trigonal Nb6O11V3 (space group P-3m1) by HSE06, on the structure from r2SCAN+U → high-frequency dielectric constant ε_∞ 8.32
monoclinic LaNaPb2Se5Sn (space group Cm) by SCAN → formation enthalpy -1.08 eV per atom
cubic RuSTe (space group P213) by HSE06 → calculated E_g^dir 1.68 eV
triclinic Br5Ga3O (space group P-1) by r2SCAN+rVV10 → formation enthalpy -1.06 eV per atom
tetragonal BLiO4Si (space group I-4) by r2SCAN → magnetic moment per atom 0.00 Bohr magnetons per atom
tetragonal ordered Cd0.5Zn0.5O (space group I-42d) by HSE06 → magnetic moment per atom 0.00 Bohr magnetons per atom
monoclinic Fe2O5Ti (space group C2/c) by HSE06 → largest site-resolved magnetic moment 3.88 μ_B, J_s 0.00 T, magnetic energy difference ΔE = E_other − E_FM (lowest-energy other order) -146 meV per magnetic atom
tetragonal Ag3In2Mg4Sc (space group P4/mmm) by r2SCAN → volume per atom 19.7 A^3/atom
monoclinic FeO4V (space group C2/m) by r2SCAN+U → bulk modulus 140 GPa [measured: FeO4V (P2/c): bulk modulus 174 GPa (high-pressure powder XRD)]
hexagonal B2BeCo3Ti3 (space group P-62m), (11-21) surface plane, spin-unpolarized by PBEsol → E_surf 3.02 J/m^2
monoclinic AgCoNiO4 (space group P21) by r2SCAN → formation enthalpy -0.96 eV per atom
Ga12O17F (space group Cm) by r2SCAN → formation enthalpy -2.05 eV per atom
LiGd3W3SiO16 (space group P-4) by HSE06, on the structure from r2SCAN → high-frequency dielectric constant ε_∞ 3.79
trigonal F4Ga2O (space group P-3c1) by r2SCAN → bulk modulus 86 GPa
hexagonal LiNa2Nb2O6Ta (space group P63/mmc), (10-10) surface plane by r2SCAN → E_surf 1.69 J/m^2
monoclinic BrClF4V2 (space group P2/m), temperature: 300 by HSE06+D3 (remark: without scattering by spins, k-mesh untested) → lattice contribution to the thermal conductivity at room temperature, maximum over all directions (Boltzmann transport, HSE06) 11.27 W m⁻¹ K⁻¹, mean phonon thermal conductivity κ_ph at room temperature for isotopically pure material (Boltzmann transport, HSE06) 7.60 W m⁻¹ K⁻¹, a-axis lattice thermal conductivity at room temperature (BTE, HSE06) 0.85 W m⁻¹ K⁻¹, κ_lat along the b axis at room temperature from the phonon Boltzmann equation in HSE06 11.27 W m⁻¹ K⁻¹, lattice thermal conductivity along the c axis at room temperature (BTE, HSE06) 10.53 W m⁻¹ K⁻¹
normal spinel Ga2MgO4 by r2SCAN → modulus of rigidity 85 GPa, Young modulus 222 GPa
orthorhombic Ga6LiSi (space group Imm2), (010) surface plane by r2SCAN+rVV10 → work function 4.38 eV
orthorhombic GaHgLiTe3 (space group C2221), bands: hse06, direction: fastest, kelvin: 300, field: 100, length: 50, height: 0.8 by ensemble Monte Carlo (on r2SCAN's valleys corrected by HSE06, with an input set by hand) (remark: with an input chosen by hand) → maximum of the electron velocity–field curve 1.15 10⁷ cm/s, E-field to attain 90% of max. electron velocity 16 kV/cm, electric field at peak electron drift velocity 21 kV/cm, percentage fall in electron velocity from its maximum on doubling the field 31 %, v_drift (electrons, F = 100 kV/cm) 0.51 10⁷ cm/s, average electron energy at 100 kV/cm 0.823 eV
Ag3CuSi2Te6 (space group P1), temperature: 300, bands: hse06, carriers: holes, doping: 19 by phonons at Γ and the response to a field (r2SCAN+rVV10) → relative permittivity ε_r (static, AMSET input) 13.7, ħω_po 18 meV
cubic Al3CZr3 (space group Fd-3m) by isotropic Eliashberg theory in r2SCAN → T_c (isotropic Migdal–Eliashberg) 5.5 K
RbAuSnTe3 (space group Ibam) by r2SCAN → magnetic moment per atom 0.00 Bohr magnetons per atom
HfTiO4 (space group P21/c) by r2SCAN → formation enthalpy -3.53 eV per atom [measured: HfTiO4 (orthorhombic alpha-PbO2 type, disordered, Pbcn): formation enthalpy -2034 kJ/mol, or -3.513 eV/atom (powder, 298 K, oxide-melt solution calorimetry with tabulated oxide enthalpies)]
Zr2Co (space group I4/mcm) by r2SCAN → bulk modulus 108 GPa [measured: bulk modulus 100 GPa (tetragonal CuAl2-type, 303 K, high-pressure synchrotron XRD)]